Simulation summary

MgMn2(PO4)2F2 (P-1, triclinic)
functional: r2SCAN+U
⟨q_Bader⟩(Mg): 1.78 e
⟨q_Bader⟩(Mn): 1.97 e
⟨q_Bader⟩(P): 3.89 e
⟨q_Bader⟩(O): -1.48 e
⟨q_Bader⟩(F): -0.83 e

LiAcSbH (P3m1, trigonal)
functional: r2SCAN shifted to the HSE06 gap
n(E ⊥ c) at 589 nm: 3.67
c-axis refractive index at 589 nm: 3.84

ScMoB4 (P6/mmm)
functional: r²SCAN
imaginary part of the dielectric constant due to interband transitions at 3 eV: 12
imaginary part of the dielectric constant due to interband transitions at 5 eV: 10

Pu2ICl3 (C2/m, monoclinic)
functional: r2SCAN+rVV10
total DOS at the Fermi energy calculated with SOC: 0.45 per eV per atom

Li4PaNp3S8 (R-3m)
functional: r²SCAN
average volume per atom: 21 Å^3/atom

C12H12CuN2O7S (P-1, triclinic)
functional: r2SCAN+rVV10
electron DOS effective mass: 16 m0
NC (300 K): 1.5e+21 cm⁻³
E(next same-spin CB) − E(lowest CB): 1.11 eV
hole effective mass: 5.1 m0
valence-band density-of-states effective mass: 8.0 m0
hole effective density of states (Nv) at 300 K: 5.7e+20 cm⁻³

C21H16ClNO (P-1, triclinic)
functional: r2SCAN+rVV10
⟨q_Bader⟩(C): 0.06 e
⟨q_Bader⟩(H): 0.09 e
⟨q_Bader⟩(O): -1.20 e
⟨q_Bader⟩(N): -1.35 e
⟨q_Bader⟩(Cl): -0.25 e

Ir2Sn3 (P63/mmc, hexagonal)
functional: r²SCAN
reflectivity (450 nm): 47 %
reflectivity (550 nm): 46 %
reflectivity (633 nm): 48 %
reflectivity (650 nm): 49 %

Ca2Si5N8 (Cc, monoclinic)
functional: HSE06
theoretical direct gap Eg^dir: 4.88 eV
bandgap calculated with spin–orbit coupling (SOC): 4.67 eV
measured: band gap 4.96 eV (monoclinic, powder, diffuse reflection spectroscopy)

Ba2Au5Ga5 (Amm2)
functional: r²SCAN
total DOS at the Fermi energy calculated with SOC: 0.27 per eV per atom

TiNi2P2 (P-3m1, trigonal)
functional: r²SCAN
EFG tensor eigenvalue Vzz for Ti: -0.29 ×10²¹ V/m²
titanium electric field gradient (EFG) asymmetry parameter: 0.00
magnitude of the Ti quadrupole coupling constant: 1.73 MHz
maximum titanium nuclear quadrupole resonance (NQR) frequency: 0.371 MHz
EFG tensor eigenvalue Vzz for Ni: 2.79 ×10²¹ V/m²
nickel electric field gradient (EFG) asymmetry parameter: 0.00

BiB3S6 (P1, triclinic)
functional: r2SCAN shifted to the HSE06 gap
refractive index n at 18° from [010] (λ = 589 nm): 3.06
principal refractive index at 589 nm (axis inclined 43° to c): 3.15
refractive index at 589 nm in a direction 47° from the a axis: 3.67

NbPd8 (I4/mmm, tetragonal)
functional: r²SCAN
remark: metallic, and in good metals electrons carry most of the heat
electron thermal conductivity ke at 300 K (WF law): 86 W/m·K
ratio of bulk to shear moduli (K/G): 2.94
P-wave velocity VP: 4.96 km/s
transverse wave speed cT: 2.40 km/s
average speed of sound: 2.69 km/s
θD: 325 K
minimum lattice thermal conductivity κ_min: 0.89 W/m·K

Cs2PdI6 (Fm-3m, cubic)
functional: r2SCAN+rVV10
ratio of bulk to shear moduli (K/G): 1.96
P-wave velocity VP: 2.20 km/s
transverse wave speed cT: 1.21 km/s
average speed of sound: 1.35 km/s
θD: 118 K
minimum lattice thermal conductivity κ_min: 0.22 W/m·K

Hf5RuZn4 (P4/mmm)
functional: r²SCAN
unscreened free-electron (Drude) plasma energy: 2.19 eV
minimum unscreened plasma energy over polarizations: 2.04 eV
energy of the lowest-lying plasmon: 15.80 eV
solar absorptivity of the opaque material: 44 %
visible light transmission (VLT) through a 10 nm film: 18 %
hyperbolic bandwidth: 0.00 eV

Ca2Rh3ZnGa4 (P-4m2, tetragonal)
functional: r²SCAN
colour parameter L*: 81
color coordinate a*: 4
b*: 5
chroma (C*ab): 6

PuClF2 (Cmcm, orthorhombic)
functional: r2SCAN shifted to the HSE06 gap
absorption threshold for vertical transitions at α = 1 μm⁻¹: 3.46 eV
theoretical optical absorption onset relative to Eg: 0.08 eV
absorption threshold for vertical transitions at α = 10 μm⁻¹: 3.48 eV
α at 589 nm (direct transitions only): 0.00 per μm
ideal solar cell efficiency for a 0.5 μm thick absorber with direct absorption only: 1.3 %

RbOCN (Ima2)
functional: r²SCAN
Rb 4p orbital occupancy per atom: 6.0
occupied Rb 4p band centre relative to the VBM: -8.74 eV
C 2p orbital occupancy per atom: 1.9
occupied C 2p band centre relative to the VBM: -4.11 eV
O 2p orbital occupancy per atom: 4.7
occupied O 2p band centre relative to the VBM: -3.68 eV

GdPd3 (Pm-3m, cubic)
functional: r²SCAN
remark: metallic, and in good metals electrons carry most of the heat
ratio of bulk to shear moduli (K/G): 2.38
P-wave velocity VP: 4.31 km/s
transverse wave speed cT: 2.24 km/s
average speed of sound: 2.51 km/s
θD: 288 K
minimum lattice thermal conductivity κ_min: 0.73 W/m·K

Cs2BaHgF6 (Fm-3m, cubic)
functional: r2SCAN shifted to the HSE06 gap
long-wavelength index of refraction: 1.54
electronic part of the relative permittivity (εel): 2.37
refractive index n (λ = 589 nm): 1.55
Abbe's number: 61
absorption threshold for vertical transitions at α = 1 μm⁻¹: 5.71 eV
theoretical optical absorption onset relative to Eg: 0.54 eV

C12H14Cl2O5S (P-1)
functional: r2SCAN+rVV10
nearest-neighbour H–O distance: 0.98 Å
nearest-neighbour C–H distance: 1.08 Å
nearest-neighbour C–O distance: 1.23 Å
C–C nearest-neighbor distance: 1.39 Å
nearest-neighbour O–S distance: 1.53 Å
nearest-neighbour C–Cl distance: 1.79 Å

Ti7In5 (C2/m)
functional: r²SCAN
⟨V_Bader⟩(Ti): 15.0 Å^3
⟨V_Bader⟩(In): 25.1 Å^3

R-diniobium pentoxide (C2/m, monoclinic)
functional: r2SCAN shifted to the HSE06 gap
absorption threshold for vertical transitions at α = 1 μm⁻¹: 4.62 eV
theoretical optical absorption onset relative to Eg: 0.89 eV
absorption threshold for vertical transitions at α = 10 μm⁻¹: 5.08 eV
α at 589 nm (direct transitions only): 0.00 per μm
ideal solar cell efficiency for a 0.5 μm thick absorber with direct absorption only: 0.0 %

Cs3Cd2SnF9 (P-3m1, trigonal)
functional: r2SCAN shifted to the HSE06 gap
absorption threshold for vertical transitions at α = 1 μm⁻¹: 4.58 eV
theoretical optical absorption onset relative to Eg: 0.89 eV
absorption threshold for vertical transitions at α = 10 μm⁻¹: 4.63 eV
α at 589 nm (direct transitions only): 0.00 per μm
ideal solar cell efficiency for a 0.5 μm thick absorber with direct absorption only: 0.0 %

Y2RuGa8 (P4/mmm, tetragonal)
functional: r²SCAN
nearest-neighbour Ru–Ga distance: 2.52 Å
Ga–Ga nearest-neighbor distance: 2.68 Å
nearest-neighbour Y–Ga distance: 2.99 Å

Na6ICl5 (C2/m, monoclinic)
functional: r2SCAN+rVV10
formation energy from the elements: -2.0 eV/atom

VMnPd6 (P4/mmm, tetragonal)
functional: r²SCAN
EFG tensor eigenvalue Vzz for V: -0.03 ×10²¹ V/m²
EFG tensor eigenvalue Vzz for Mn: 0.49 ×10²¹ V/m²
manganese electric field gradient (EFG) asymmetry parameter: 0.00
magnitude of the Mn quadrupole coupling constant: 3.93 MHz
maximum manganese nuclear quadrupole resonance (NQR) frequency: 1.18 MHz

NaZnMoO4(OH) (Pnma, orthorhombic)
functional: HSE06
theoretical direct gap Eg^dir: 4.92 eV
bandgap calculated with spin–orbit coupling (SOC): 4.71 eV

KNaRuF6 (P-31c)
functional: HSE06
theoretical direct gap Eg^dir: 2.49 eV

Y3Sc3ReTe2 (P-62m, hexagonal)
functional: r²SCAN
colour parameter L*: 76
color coordinate a*: 0.00
b*: 7
chroma (C*ab): 7

AgCuGeSe3 (Cc)
functional: r²SCAN
modulus of elasticity in shear: 20.7 GPa
modulus of elasticity: 55.5 GPa
Poisson's ratio: 0.34
mass density: 5.66 g cm⁻³
bulk modulus (K): 58.8 GPa
universal anisotropic index: 0.85

C8H24AsInSi2 (P-1, triclinic)
functional: r2SCAN+rVV10
⟨V_Bader⟩(In): 21.9 Å^3
⟨V_Bader⟩(Si): 5.8 Å^3
⟨V_Bader⟩(C): 14.3 Å^3
⟨V_Bader⟩(As): 33.5 Å^3
⟨V_Bader⟩(H): 7.3 Å^3